| formula | symmetry | system | method | remark | result | expt. |
|---|---|---|---|---|---|---|
| LiRhSe<sub>2</sub> | R-3m | - | HSE06 | - | calculated electronic band gap 1.51 eV | - |
| Li<sub>2</sub>Ba<sub>2</sub>Ta<sub>3</sub>O<sub>10</sub> | I4/mmm | (001) surface plane | r2SCAN | - | E<sub>vac</sub> − E<sub>F</sub> 1.94 eV | - |
| BaSc<sub>2</sub>Cu<sub>7</sub> | R-3m | (0001) surface plane | r2SCAN | - | E<sub>vac</sub> − E<sub>F</sub> 1.82 eV | - |
| RaSrO<sub>2</sub> | P6<sub>3</sub>/mmc | - | r2SCAN | - | mean atomic volume 19.8 Å³ per atom | - |
| Si: the Si(001) surface with 2 N, 1 O and 1 H added, and 1 Si removed, structure 59870a | - | - | Our DFT code (PBEsol) | - | E − E<sub>initial</sub> 0.26 eV | - |
| Na2CaSb4O12 | R-3 | - | r2SCAN | - | E<sub>f</sub> -1.92 eV/atom | - |
| PaCoSi<sub>3</sub>H | I4mm | - | r2SCAN | - | ρ 7.91 g/cm3; cohesive energy 4.96 eV/atom; N(E<sub>F</sub>) 0.231 per eV per atom | - |
| ZnGa<sub>2</sub>I<sub>4</sub> | P2<sub>1</sub> | - | r²SCAN+rVV10 | - | average electron effective mass 0.49 m₀ | - |
| cation-initiated Al<sub>4</sub>AsSb<sub>3</sub> on GaIn<sub>3</sub>As<sub>4</sub> under +0.8% strain | - | - | Our DFT code (r²SCAN) | positive if it keeps its carrier in the second material | ΔE<sub>v</sub> -0.146 eV; conduction band edge offset 1.05 eV | - |
| cubic YHO | F-43m | - | r²SCAN+D4 | - | E<sub>f</sub> -2.55 eV/atom | - |
| rock-salt BaO | - | - | HSE06 | - | calculated direct band gap 3.30 eV; ρ 6.02 g/cm3 | smallest direct gap 3.98 eV (NaCl type, single crystal, 2 K, direct gap at X point), density 6.02 g/cm³ (halite type) |
| alpha-NaMnO<sub>2</sub> | - | neutral O vacancy (VO) | r²SCAN+U | - | vacancy-induced Δμ<sub>tot</sub> 0.00 μB | - |
| F on Ge(111) at +0.7% strain | - | - | VASP (PBE) | - | reaction energy for surface grafting -0.229 eV per site | - |
| SbIO<sub>6</sub> | R-3 | - | r²SCAN+rVV10 | - | E<sub>f</sub> -0.76 eV/atom | - |
| B2 Er1 Ir3 | P6/mmm | H(i) defect | r2SCAN | 4f moments left out | binding energy (BE) of one additional H atom -0.59 eV; volume occupied by a single inserted H atom 3.2 Å^3; M<sub>tot</sub>(host cell + one H atom) − M<sub>tot</sub>(host cell) 0.00 μB | - |
| LiBa<sub>3</sub>Tb<sub>8</sub>Pd<sub>4</sub>O<sub>20</sub> | P1 | - | r2SCAN | - | E<sub>f</sub> -2.85 eV/atom | - |
| LaNiSi<sub>2</sub> | Cmcm | (111) surface plane, non-spin-polarized | r2SCAN | - | E<sub>vac</sub> − E<sub>F</sub> 3.84 eV | - |
| CuGaCl<sub>4</sub> | P222 | - | r2SCAN | - | mean atomic volume 42.4 Å³ per atom | CuGaCl4 (P-42c): volume 24.90 Å³/atom (288 K, diffraction) |
| K<sub>3</sub>Cu<sub>3</sub>SeS<sub>2</sub> | Cmcm | - | r²SCAN+rVV10 | - | magnetic moment 0.00 μB/atom | - |
| zeolitic SiO<sub>2</sub> (framework code ATS, P = 8 bar, T = 355 K) | - | - | PBE-D3(BJ) | - | framework energy relative to the quartz phase 10.2 kJ/mol per T | - |
| MgNiGa<sub>2</sub> | Cmcm | - | r2SCAN | - | mean atomic volume 15.2 Å³ per atom | - |
| Ce(NH<sub>2</sub>)N | P2<sub>1</sub> | (20-1) surface plane | r²SCAN+rVV10 | - | IP 4.73 eV | - |
| Al<sub>2</sub>WO<sub>6</sub> | P-31m | (0001) surface plane | r²SCAN+rVV10 | - | semilocal ionization energy 8.91 eV; electron affinity E<sub>ea</sub> calculated with a semilocal XC functional 6.09 eV | - |
| Ca<sub>4</sub>SiN<sub>4</sub> | P2<sub>1</sub>/c | - | r2SCAN | - | calculated electronic band gap 1.85 eV | - |